DFT results

Crystal; Symmetry; System; Functional; Result; experiment
K10EuSn12; I-43m; -; PBE+U; largest spin moment on one atom 6.730 μB; -
rhombohedral BFO; R3c; at 6 GPa; PET-OMat-S (machine-learned potential); volume 12.3 Å³ per atom; BiFeO3 (R3c) at ambient pressure: volume = 12.46 Å³/atom (298 K, diffraction)
Nb2CSi; R-3m; -; r2SCAN meta-GGA; "density of states within about 0.2 eV of the Fermi level 0.603 states/eV per atom; mean Fermi velocity 4.640 10⁵ m/s"; -
Fe2Co2Ni; R3m; -1.5% uniaxial strain along [11-20]; DFT (PBEsol); net moment 1.71 μB per atom; -